Calculated properties

DFT-PBE predicts that the scandium selenide ScSe (space group Fm-3m, no. 225) (same cell size and shape as ScS) has a density of states within about 0.2 eV of the Fermi energy of 0.507 states/eV per atom, a Fermi velocity averaged over the Fermi surface of 7.467 10⁵ m/s, a Hill shear modulus of 56.95 GPa, a Young's modulus (Voigt–Reuss–Hill average) of 151.3 GPa, an elastic stiffness coefficient c11 of 359.6 GPa and an elastic stiffness coefficient c12 of 41.23 GPa.
DFT-PBEsol predicts that a sheet of TaWMo2Se8 has a density of states within about 0.2 eV of the Fermi energy of 0.484 states/eV per atom.
DFT (r2SCAN) predicts that intermetallic Au3CuSn4 (space group P-3m1, no. 164) has a density of states within about 0.2 eV of the Fermi energy of 0.325 states/eV per atom.
TPSS predicts that ordered Ta0.5Nb0.5N (space group P-6m2, no. 187) (+3% [11-20] uniaxial strain) has a density of states within about 0.2 eV of the Fermi energy of 0.065 states/eV per atom.
DFT-PBE predicts that IrCoSi4 (space group R-3m) (at 2 GPa) has a density of states within about 0.2 eV of the Fermi energy of 0.356 states/eV per atom.
revTPSS gives intermetallic Na6ZnSn2 (space group C2/m, no. 12) a density of states within about 0.2 eV of the Fermi energy of 0.104 states/eV per atom.
WC gives Sr2CoTeO6 (space group I4/m) a density of states within about 0.2 eV of the Fermi energy of 0.572 states/eV per atom, a spin polarization near EF of -99.74 % and a maximum spin magnetic moment on a single atom of 2.512 Bohr magnetons. Measurements on Sr2CoTeO6 (P21/c) find an ordered moment of 2.15 μB (for Co, at 2.9 K, by neutron diffraction, on a powder).
r2SCAN+rVV10 predicts that Co2Au3In3 (space group P3m1) (+1.5% uniaxial strain along [0001]) has a density of states within about 0.2 eV of the Fermi energy of 0.502 states/eV per atom, a spin polarization near EF of -22.31 % and a maximum spin magnetic moment on a single atom of 2.045 Bohr magnetons.
DFT-PBE predicts that the silver chromium tin sulfide AgCrSnS4 (space group P2/m, no. 10) (remark: doubtful) has a density of states within about 0.2 eV of the Fermi energy of 0.071 states/eV per atom and a spin polarization near EF of 33.80 %.
DFT (LDA) gives Cu3Sn (space group Pmmn) (at 9 GPa) a density of states within about 0.2 eV of the Fermi energy of 0.261 states/eV per atom.
DFT-PBE predicts that the strontium titanium manganese oxide Sr2TiMnO6 (space group P4/mmm, no. 123) (remark: not the ground state; doubtful) has a density of states within about 0.2 eV of the Fermi energy of 0.054 states/eV per atom and a spin polarization near EF of 99.31 %.
DFT (LDA) gives intermetallic Fe3Ni5 (space group Pmm2, no. 25) (ε_biax = +1% in the (001) plane) a density of states within about 0.2 eV of the Fermi energy of 1.061 states/eV per atom, a spin polarization near EF of -65.14 % and a maximum spin magnetic moment on a single atom of 2.606 Bohr magnetons.
DFT (LDA) predicts that Nb2CGe (space group R-3m, no. 166) has a density of states within about 0.2 eV of the Fermi energy of 0.595 states/eV per atom and a Fermi velocity averaged over the Fermi surface of 4.818 10⁵ m/s.
DFT-PBE predicts that a free-standing 2D crystal of WVS2Se2 (same cell size and shape as NbWS2Se2) (remark: doubtful: the average over energy may be far from the value at the Fermi level itself, and can even change the other way) has a density of states within about 0.2 eV of the Fermi energy of 0.451 states/eV per atom.
DFT (r2SCAN) gives intermetallic CuPd2AuSn2 (space group P-3m1, no. 164) (at p = 2.5 GPa) a density of states within about 0.2 eV of the Fermi energy of 0.245 states/eV per atom.
AM05 gives ordered W0.4Mo0.6 (space group R-3m, no. 166) (at p = 2.5 GPa) a density of states within about 0.2 eV of the Fermi energy of 0.773 states/eV per atom.
DFT-PBE gives tetragonal Fe2As a density of states within about 0.2 eV of the Fermi energy of 0.921 states/eV per atom, a spin polarization near EF of -71.15 % and a maximum spin magnetic moment on a single atom of 2.499 Bohr magnetons. Experimentally, it has an ordered moment of 1.28 μB (for Fe, neutron diffraction).
rSCAN predicts that the hafnium tantalum silicide HfTaSi2 (space group P4/mmm, no. 123) has a density of states within about 0.2 eV of the Fermi energy of 0.478 states/eV per atom and a Fermi velocity averaged over the Fermi surface of 5.359 10⁵ m/s.
DFT-PBE predicts that the titanium molybdenum silicide TiMoSi2 (space group Pmc21, no. 26) has a density of states within about 0.2 eV of the Fermi energy of 0.770 states/eV per atom.
DFT-PBE predicts that the ruthenium cobalt nickel silicide RuCoNiSi6 (space group P3m1, no. 156) ([1-100]–[11-20] shear strain: +1.8%) has a density of states within about 0.2 eV of the Fermi energy of 0.372 states/eV per atom, an E_strain of 0.771 meV/atom and a shear component of the stress tensor of 0.964 GPa.
DFT-PBEsol predicts that the tungsten niobium carbide WNb2C3 (space group P-3m1, no. 164) (at p = 10 GPa) has a density of states within about 0.2 eV of the Fermi energy of 0.393 states/eV per atom.
DFT-PBE predicts that the titanium nitride TiN (ε_biax = +1% in the (001) plane) has a density of states within about 0.2 eV of the Fermi energy of 0.416 states/eV per atom and a Fermi velocity averaged over the Fermi surface of 7.130 10⁵ m/s.
PW91 predicts that tetragonal Nb4N3 (ε_biax = +3% in the (001) plane) has a density of states within about 0.2 eV of the Fermi energy of 0.431 states/eV per atom.
DFT-PBEsol predicts that CrNiSe2 (space group P-3m1) (at 2.5 GPa) has a density of states within about 0.2 eV of the Fermi energy of 0.615 states/eV per atom, a Fermi velocity averaged over the Fermi surface of 3.376 10⁵ m/s, a spin polarization near EF of 52.81 % and a maximum spin magnetic moment on a single atom of 2.660 Bohr magnetons.
DFT-PBE gives W a density of states within about 0.2 eV of the Fermi energy of 0.451 states/eV per atom, a Fermi velocity averaged over the Fermi surface of 7.949 10⁵ m/s, a Hill shear modulus of 148.7 GPa, a Young's modulus (Voigt–Reuss–Hill average) of 383.7 GPa, an elastic stiffness coefficient c11 of 511.8 GPa and an elastic stiffness coefficient c12 of 201.2 GPa. When W (Im-3m) is measured, the shear modulus is 160.6 GPa (bcc), the Young's modulus is 415 GPa (293 K), the C11 is 501 GPa (bcc, single crystal, 298 K) and the C12 is 199 GPa (single crystal, 298 K).
DFT-PBE predicts that intermetallic MgPtAgGa (space group F-43m, no. 216) has a density of states within about 0.2 eV of the Fermi energy of 0.327 states/eV per atom and a Fermi velocity averaged over the Fermi surface of 9.992 10⁵ m/s.
DFT-PBEsol gives the chromium manganese telluride CrMnTe2 (space group P-3m1, no. 164) a density of states within about 0.2 eV of the Fermi energy of 0.627 states/eV per atom, a Fermi velocity averaged over the Fermi surface of 3.180 10⁵ m/s, a spin polarization near EF of -3.43 % and a maximum spin magnetic moment on a single atom of 3.462 Bohr magnetons.
revPBE gives FePt2Ni (space group P-6m2) a density of states within about 0.2 eV of the Fermi energy of 1.052 states/eV per atom, a Fermi velocity averaged over the Fermi surface of 3.080 10⁵ m/s, a spin polarization near EF of -61.04 % and a maximum spin magnetic moment on a single atom of 2.914 Bohr magnetons.
DFT-PBEsol predicts that the beryllium cobalt silicide BeCo2Si (space group Fm-3m, no. 225) (same cell size and shape as MnCo2Si) has a density of states within about 0.2 eV of the Fermi energy of 0.513 states/eV per atom, a Fermi velocity averaged over the Fermi surface of 2.803 10⁵ m/s, a maximum spin magnetic moment on a single atom of 0.000 Bohr magnetons, a directionally averaged bare plasma frequency of 4.144 eV and a directionally averaged resistivity–mean free path product of 14.78 10⁻¹⁶ Ω m².
AM05 gives CuSbS2 (space group R3m, no. 160) a density of states within about 0.2 eV of the Fermi energy of 0.572 states/eV per atom and a Fermi velocity averaged over the Fermi surface of 4.545 10⁵ m/s.
DFT-PBEsol gives Hf3NbN4 (space group C2/m) a density of states within about 0.2 eV of the Fermi energy of 0.317 states/eV per atom.
DFT (LDA) predicts that intermetallic RhCo3 (space group Cmmm, no. 65) (ε_biax = +1.6% in the (010) plane) has a density of states within about 0.2 eV of the Fermi energy of 1.403 states/eV per atom, a spin polarization near EF of -50.30 % and a maximum spin magnetic moment on a single atom of 1.834 Bohr magnetons.